| Formula | Symmetry | Case | Method | Incompressibility [GPa] | experiment |
|---|---|---|---|---|---|
| AuAg2In | P-6m2 | - | r²SCAN | 90 | - |
| ZnSiN2 | R3m | -1.5% biaxial strain in the (0001) plane | PBE+D3(BJ) | 195 | - |
| ScGaN2 | R-3m | -1% biaxial strain in the (0001) plane | PBEsol | 235 | - |
| LiF | Fm-3m | at 10 GPa | PBE | 107 | LiF (Fm-3m) at ambient pressure: bulk modulus 69.8 GPa (298 K, adiabatic) |
| InGaBN3 | Imm2 | - | PBEsol | 206 | - |
| Li2IBr | P4/mmm | - | PBEsol | 25 | - |
| AlBN2 | Cm | - | rev-vdW-DF2 | 215 | - |
| KLuS2 | R-3m | - | PET-OMAD-S (machine-learned potential) | 43 | - |
| bcc Nb | - | - | PBEsol | 183 | bulk modulus 170.2 GPa (298 K, isothermal) |
| GaAlPSb | Pmm2 | -1.2% uniaxial strain along [010] | PBEsol | 68 | - |
| Ti2HfCN2 | I4/mmm | - | PBEsol | 273 | - |
| B2NP | P3m1 | - | PET-OMAD-S (machine-learned potential) | 216 | - |
| TiWN | P3m1 | - | PBEsol | 273 | - |
| CaRh2Ge2 | I4/mmm | - | PBEsol | 117 | - |
| 2H-AgGaO2 | - | - | PBEsol | 156 | AgGaO2 (delafossite, R-3m): bulk modulus 172 GPa (powder, high-pressure X-ray diffraction) |
| Pb4SeS3 | Pm-3m | - | PET-OMAD-S (machine-learned potential) | 53 | - |
| AuSn3 | Pm-3m | - | PBE | 60 | - |
| cubic BAs | F-43m | - | PBEsol | 141 | bulk modulus 148 GPa (cubic) |
| WCu2Pt | P4/mmm | - | r²SCAN | 218 | - |
| fcc Pb | - | - | PBEsol | 48 | bulk modulus 44 GPa (approximate value) |
| RbLuTe2 | R-3m | - | PET-OMAD-S (machine-learned potential) | 28 | - |
| half-Heusler LiZnAs | F-43m | - | PBEsol | 60 | - |
| 3C-Ag | - | - | PBEsol | 119 | bulk modulus 103.6 GPa (fcc, 298 K) |
| Hf2VB6 | R-3m | - | LDA | 281 | - |
| B20 TcSi | - | - | PBEsol | 248 | - |
| CuAu-ordered InGaP2 | P-4m2 | - | PBEsol | 75 | - |
| TaSbS2 | P-6m2 | - | PET-OMat-S (machine-learned potential) | 86 | - |
| HfZr2TiN4 | I-4m2 | - | r²SCAN | 271 | - |
| Pt2Cu3 | P-3m1 | - | PBEsol | 169 | - |
| SiC | Cmmm | +2.25% shear strain between [010] and [100] | PBE+D3(BJ) | 118 | unstrained SiC (β (cubic), F-43m): bulk modulus 210 GPa |
| TiWGe2 | P4mm | - | PBEsol | 173 | - |
| MgRu2 | Fd-3m | - | PBEsol | 180 | - |